{"formula": "triclinic CuSnF₆", "sg": "P1̄, no. 2", "xc": "DFT-PBEsol", "net magnetic moment [μB/atom]": 0.12}
{"formula": "trigonal LaTiPt₂Ge₂", "sg": "P3̄m1, no. 164", "xc": "DFT-PBEsol", "volume [Å³/atom]": 18.7}
{"formula": "orthorhombic CrWN₂", "sg": "Pmm2, no. 25", "xc": "DFT-r2SCAN", "formation energy [eV/atom]": -0.33}
{"formula": "rutile tungsten(IV) oxide", "xc": "revTPSS", "density of states within about 0.2 eV of the Fermi level [states/eV per atom]": 0.244}
{"formula": "CuAl2-type iron digermanide", "case": "at 3 GPa", "xc": "LAK", "calculated band gap [eV]": 0.00, "observed": "FeGe2 (I4/mcm) at ambient pressure: band gap 0 eV (metallic, no gap)"}
{"formula": "tetragonal BaSrPb₂O₆", "sg": "I4̄2m, no. 121", "xc": "MACE-MPA-0 (machine-learned potential)", "volume [Å³/atom]": 15.8}
{"formula": "tetragonal ScTiAuGa", "sg": "P4mm, no. 99", "xc": "OFR2", "volume [Å³/atom]": 17.1}
{"formula": "Cd3PFI2", "sg": "Pm", "xc": "MS-PBEl", "volume [Å³/atom]": 34.1}